ScIrCu$_6$ (space group Fm-3m) | DFT (PBEsol) (remark: without LO-TO splitting) | top optical phonon 276 cm⁻¹
Hf$_2$Zr$_3$Rh (space group R-3m) | SevenNet-l3i5 (machine-learned potential) (remark: without LO-TO splitting) | top optical phonon 235 cm⁻¹
ordered Sn$_{0.2}$Si$_{0.8}$C (space group I-4m2) | DFT (r2SCAN) (remark: without LO-TO splitting) | top optical phonon 894 cm⁻¹
HfAsP (space group P4/nmm) | PET-MAD-S 1.6 (machine-learned potential) (remark: without LO-TO splitting) | top optical phonon 319 cm⁻¹
HgZn5S4Te2 (space group R3), +4.5% shear strain between [11-20] and [0001] | DFT (r2SCAN) (remark: without LO-TO splitting) | top optical phonon 313 cm⁻¹
Ni$_7$PdSi$_4$ (space group I-42m) | PET-OMat-S (machine-learned potential) (remark: without LO-TO splitting) | top optical phonon 412 cm⁻¹
AgAu$_5$Sn$_2$ (space group I4/mmm) | PET-MAD-S 1.6 (machine-learned potential) (remark: without LO-TO splitting) | top optical phonon 134 cm⁻¹
ordered Ba$_{0.25}$Ca$_{0.75}$Ge$_2$ (space group R32) | DFT (r2SCAN) (remark: without LO-TO splitting) | top optical phonon 248 cm⁻¹
Hf$_2$NbV$_5$S$_{12}$ (space group P1), (001) biaxial strain, ε = +1.2% | hybrid DFT (HSE06) (remark: without LO-TO splitting) | top optical phonon 430 cm⁻¹
IrGa$_2$ (space group P-62m) | DFT (PBEsol) (remark: without LO-TO splitting) | top optical phonon 256 cm⁻¹
ordered Zn$_2$SbI$_{0.5}$Br$_{0.5}$ (space group I-4), lattice parameters set to Zn$_4$As$_2$IBr values | DFT (r2SCAN) (remark: without LO-TO splitting) | top optical phonon 267 cm⁻¹
CsHSe (space group I4mm) | vdW-DF2 (remark: without LO-TO splitting) | top optical phonon 2270 cm⁻¹
AgLi$_2$LaP$_2$ (space group P-3m1) | DFT-LDA (remark: without LO-TO splitting) | top optical phonon 441 cm⁻¹
CdSiAsP (space group I2$_1$2$_1$2$_1$) | DFT (PBEsol) (remark: without LO-TO splitting) | top optical phonon 458 cm⁻¹
MgPt$_5$ (space group Cmmm) | EAM (force field) (remark: without LO-TO splitting) | top optical phonon 373 cm⁻¹
Ag$_2$HgSiSe$_4$ (space group Pmn2$_1$), lattice parameters set to Ag$_2$HgSiS$_4$ values | DFT (PBEsol) (remark: without LO-TO splitting) | top optical phonon 468 cm⁻¹
RbCl$_2$F (space group P4/mmm) | DFT-LDA (remark: without LO-TO splitting) | top optical phonon 452 cm⁻¹
ReO3-type calcium hexafluorozirconate | DFT (r2SCAN) (remark: without LO-TO splitting) | top optical phonon 629 cm⁻¹ [measured: highest zone-centre phonon = 637 cm⁻¹ (powder, 295 K, micro-Raman)]
Hf2TiRuN4 (hafnium titanium ruthenium nitride) (space group P2/m) | DFT (PBEsol) (remark: without LO-TO splitting) | top optical phonon 579 cm⁻¹
ordered CdS$_{0.2}$Se$_{0.6}$Te$_{0.2}$ (space group R3m) | PET-OMAD-S (machine-learned potential) (remark: without LO-TO splitting) | top optical phonon 275 cm⁻¹
beta-silicon nitride, [0001], [1-100] shear strain component = +3.38% | DFT (r2SCAN) (remark: without LO-TO splitting) | top optical phonon 1069 cm⁻¹ [measured: unstrained Si3N4 (beta, P63/m): highest zone-centre phonon = 1045 cm⁻¹ (ceramic, 300 K, micro-Raman)]
ordered In$_{0.125}$Ga$_{0.5}$Al$_{0.375}$P (space group R3m) | DFT (r2SCAN) (remark: without LO-TO splitting) | top optical phonon 470 cm⁻¹
CdHgZn2Se4 (space group P-42m) | MACE-MPA-0 (machine-learned potential) (remark: without LO-TO splitting) | top optical phonon 184 cm⁻¹
zinc(II) oxide (ZnO) (space group P3m1) | DFT (r2SCAN) (remark: without LO-TO splitting) | top optical phonon 563 cm⁻¹ [measured: ZnO (P63mc): highest zone-centre phonon = 551.7 cm⁻¹ (single crystal, 10 K, inelastic neutron scattering)]